{"formula": "orthorhombic GeSe", "case": "-0.75% uniaxial strain along [001]", "experiment": "unstrained GeSe (Pnma): smallest direct gap 1.15 eV (single crystal, room-temperature absorption)", "xc": "HSE06", "calculated Eg^dir [eV]": 1.423}
{"formula": "15R-ZnS", "sg": "R3m", "case": "+6.75% shear strain between [11-20] and [1-100]", "experiment": "unstrained ZnS (phase not stated): electron mass 0.28 m_e (300 K)", "xc": "PBEsol", "conduction-band effective mass [m0]": 0.17}
{"formula": "orthorhombic Hf1 Nb1 Si4 Ti2", "sg": "Pmmm, orthorhombic", "case": "+1.2% biaxial strain in the (001) plane", "xc": "r2SCAN", "mean density of states in a window of roughly ±0.2 eV centred on EF [states/eV per atom]": 0.542, "elastic strain energy [meV per atom]": 2.298, "mean in-plane normal stress in the tension-positive convention [GPa]": 1.971}
{"formula": "SnBi", "sg": "I-4m2", "case": "+3.6% biaxial strain in the (100) plane", "xc": "r2SCAN", "lowest optical phonon frequency at Γ (imaginary shown as negative) [1/cm]": 39.96}